First-principles data

PET-OMat-S (machine-learned potential) gives A15 V3Pt (Pm-3n) an E_form of -0.43 eV per atom.
HSE gives HfSnPtS6 (P312) a calculated bandgap energy of 2.18 eV.
HSE gives Pb₄O₂F₂IBr (Cmm2) a mass per unit volume of 7.809 g cm⁻³, a ⟨dNN⟩ of 2.585 Å, a unit-cell parameter a of 5.887 Å, a lattice parameter b of 13.47 Å, a unit-cell edge length c of 5.930 Å and a mean interatomic distance between iodine and its 20 nearest neighbouring atoms of 3.876 Å.
AM05 predicts that PdCu₇ (Fm-3m) has a volume per atom of 11.8 Å³ per atom.
PET-MAD-S 1.6 (machine-learned potential) gives titanium monosilicide (TiSi) (Cmcm) a volume per atom of 14.8 Å³ per atom.
TM predicts that NiB₄ (R-3m) has an E_form of -0.06 eV per atom.
LDA predicts that elemental ruthenium (Ru) (Fm-3m) has a density of states within about 0.2 eV of the Fermi energy of 1.010 states/eV per atom, an average electron speed at the Fermi level of 7.194 10⁵ m/s and a ΔE vs. HCP of 118.7 meV/atom.
HSE predicts that ZnV2O6 (C2) (-0.75% biaxial strain in the (100) plane) has a calculated min. direct gap of 4.163 eV. Experiment gives unstrained ZnV2O6 (C2/m) a smallest direct gap of 2.6 eV (powder, diffuse reflectance).
vdW-DF gives ZrNb₂ReS₈ (P3m1) (-0.8% biaxial strain in the (0001) plane) (remark: doubtful: a missing or small moment may come from starting with too little spin, or none) a net spin moment of 0.01 μB/atom.
GAM predicts that CrAuSe4 (P2/m) has a net spin moment of 0.00 μB/atom.
rev-vdW-DF2 predicts that K4IBrCl2F4 (Amm2) has a volume per atom of 24.2 Å³ per atom.
optB88-vdW gives LaScGa2 (P4/mmm) (+1% uniaxial strain along [001], other dimensions held) a calculated bandgap energy of 0.00 eV.
r²SCAN gives Cu₂Au₂SnPbO₄ (C2) (remark: doubtful) a ⟨ε∞⟩ of 8.579 and a long-wavelength index of refraction (isotropic average) of 2.929.
vdW-DF3-opt2 predicts that Ti₄Si₃GeTe₄ (I-42m) (remark: doubtful: it relaxed to a cell whose proportions differ from the given one's by over 8%) has an E_form of -0.64 eV per atom.
HSE predicts that CaAgAsO₄ (Cmcm) (remark: without LO-TO splitting) has a highest-frequency Γ mode without LO–TO splitting of 875 1/cm.
r²SCAN gives TaTiSi₂As₂ (P4mm) a phonon-limited basal-plane resistivity at 300 K of 18.50 micro-ohm cm, a phonon-limited resistivity along the c axis at 300 K of 83.44 micro-ohm cm, an electron-phonon coupling parameter of 0.358 and an electron MFP at 300 K of 9.453 nm.
SevenNet-l3i5 (machine-learned potential) gives AgYAl₄ (Immm) (remark: doubtful: it relaxed to a cell whose proportions differ from the given one's by over 8%; without LO-TO splitting) a highest-frequency Γ mode without LO–TO splitting of 337 1/cm.
r²SCAN gives Pb₂GaNbO₆ (P4/mmm) an E_form of -2.05 eV per atom.
MACE-MPA-0 (machine-learned potential) predicts that Nb₄Au₃ (P6/mmm) has a volume per atom of 18.1 Å³ per atom.
HSE predicts that Ti₂CuAl (P4/mmm) has a density of states within about 0.2 eV of the Fermi energy of 0.927 states/eV per atom and an average electron speed at the Fermi level of 3.145 10⁵ m/s.
r²SCAN predicts that tungsten diphosphide (WP₂) (C2/m) (+3% biaxial strain in the (100) plane, other dimensions held) has a ⟨dNN⟩ of 2.420 Å, a minimum first-shell distance around P of 2.221 Å and a d_max from P to its first coordination shell of 2.798 Å.
GFN1-xTB (tight binding) predicts that 3R-MoSSe (R3m) (+1.5% biaxial strain in the (0001) plane, other dimensions held) (remark: doubtful: it relaxed to a cell whose proportions differ from the given one's by over 8%) has a calculated bandgap energy of 0.87 eV. In the lab, MoSSe (P3m1) shows an optical gap of 1.68 eV (film, 1 layer, photoluminescence).
r²SCAN predicts that TaRu₃ (P6₃/mmc) has a volume per atom of 14.5 Å³ per atom.
MACE-MPA-0 (machine-learned potential) predicts that LiSrZnF6 (P312) (+1.5% biaxial strain in the (0001) plane) (remark: without LO-TO splitting) has a highest-frequency Γ mode without LO–TO splitting of 398 1/cm.